Calculated properties

DFT (PBEsol) predicts that SnAs$_{3}$ [Pmm2, No. 25] has a V/N of 22.1 Å3/atom. r2SCAN meta-GGA gives GaB2P3 [P3m1] a lowest optical phonon frequency at Γ (imaginary shown as negative) of 115.2 1/cm. r2SCAN+D3(BJ) gives Sn$_{2}$ZrS$_{4}$Se$_{2}$ [Cm, No. 8] (ε$_{biax}$ = +1.5% in the (010) plane, all other strains zero) (remark: without LO-TO splitting) a highest Γ-point phonon frequency of 323 1/cm. CAM-B3LYP predicts that rubidium hexachlorotitanate(IV) [P-3m1, No. 164] has a calculated E$_{g}$ of 6.46 eV. r2SCAN+D3(BJ) gives Sn$_{3}$S$_{2}$Se$_{4}$ [P3m1, No. 156] (+1% strain along [0001], no Poisson relaxation) a calculated E$_{g}$ of 0.95 eV. r2SCAN meta-GGA gives Al$_{3}$NPAs [Cm, No. 8] a V/N of 17.1 Å3/atom. rev-vdW-DF2 predicts that TiLi$_{2}$N$_{2}$ [P-3m1, No. 164] (uniaxial strain ∥ [1-100]: -1.2%) has a V/N of 8.8 Å3/atom. HSE06 hybrid DFT gives CaBa$_{2}$O$_{3}$ [C2/c, No. 15] a calculated E$_{g}$ of 4.52 eV. PET-OMAD-S (machine-learned potential) gives Al$_{2}$GaN$_{3}$ [P4/nmm, No. 129] (P = 5 GPa) a V/N of 8.5 Å3/atom. evGW@r2SCAN gives HgRb$_{2}$Se$_{2}$ [I4/mmm, No. 139] a calculated smallest direct gap of 4.096 eV. r2SCAN+D3(BJ) gives calcium pyroantimonate [C2/m, No. 12] an effective mass of electrons of 0.49 mₑ. SOGGA predicts that silver thioaluminate [R-3m, No. 166] has a V/N of 19.0 Å3/atom. Experimentally, AgAlS2 (P3m1) has a volume of 18.14 Å³/atom (diffraction). PBEsol+DMFT predicts that TiN [P63/mmc] has a maximum long-time d-shell magnetic moment in the paramagnetic phase of 0.081 μ_B, a maximum equal-time d-shell moment of 1.435 μ_B and a quasiparticle mass enhancement of 1.174. DFT (PBEsol) predicts that Fe$_{2}$YSi$_{2}$ [I4/mmm, No. 139] has a V/N of 14.5 Å3/atom. HSE12 predicts that Ni$_{2}$BaP$_{2}$ [I4/mmm, No. 139] (+2.4% biaxial strain parallel to (001)) has a lowest optical phonon frequency at Γ (imaginary shown as negative) of -74.53 1/cm. PBEsol+DMFT gives La2Cr2O3Se2 [I4/mmm] (on the lattice of La2Cr2O3S2) a maximum long-time d-shell magnetic moment in the paramagnetic phase of 3.801 μ_B and a maximum equal-time d-shell moment of 3.878 μ_B. r2SCAN meta-GGA predicts that Al$_{3}$GaInSb$_{5}$ [Imm2, No. 44] has a harmonic average of the effective mass of holes over crystal directions of 0.150 mₑ. PET-OMAD-S (machine-learned potential) predicts that Ga$_{3}$YO$_{6}$ [R3, No. 146] has an arithmetic mean of the Voigt and Reuss shear moduli of 70.04 GPa, an E$_{Hill}$ of 185.0 GPa, a max. Γ phonon freq. (computed cell) of 649.9 1/cm, an energy relative to the composition-weighted average of Ga$_{2}$O$_{3}$ and Y$_{2}$O$_{3}$ in their R-3c forms of 41.60 meV atom⁻¹, a Poisson's ratio from the Hill-averaged bulk and shear moduli of 0.321 and a polycrystalline longitudinal elastic wave velocity v$_{l}$ of 6.576 km/s. AM05 gives platinum diarsenide [Pa-3, No. 205] a V/N of 17.8 Å3/atom. Experiment gives it a volume of 17.71 Å³/atom (diffraction). optB88-vdW gives RhScSe [F-43m, No. 216] a ΔE$_{f}$ of -1.07 eV per atom. DFT (PBEsol) predicts that iridium(IV) oxide [Pa-3, No. 205] has a V/N of 9.6 Å3/atom. Experimentally, IrO2 (P42/mnm) has a volume of 10.68 Å³/atom (diffraction). r2SCAN meta-GGA gives TaAsO$_{5}$ [P4/nmm, No. 129] (uniaxial strain ∥ [110]: -3.6%) a lowest optical phonon frequency at Γ (imaginary shown as negative) of -99.29 1/cm, an orientationally averaged electronic relative permittivity ε$_{r}$,∞ of 3.912 and a static refractive index n(0) averaged over directions of 1.978. DFT (PBEsol) gives TaSTe [F-43m, No. 216] a V/N of 23.7 Å3/atom. r2SCAN meta-GGA gives Ru$_{2}$Ni$_{2}$Sr$_{2}$Si$_{3}$Ge [C2, No. 5] (+0.75% biaxial strain parallel to (001)) a lowest optical phonon frequency at Γ (imaginary shown as negative) of 115.1 1/cm.